Al2Se3 (P-3m1), +2.4% uniaxial strain along [1-100] / PET-OMat-S+D3(BJ) (machine-learned potential) / volume per atom: 21.4 Å³ per atom [experiment: unstrained Al2Se3 (Cc): volume = 24.63 Å³/atom (diffraction)]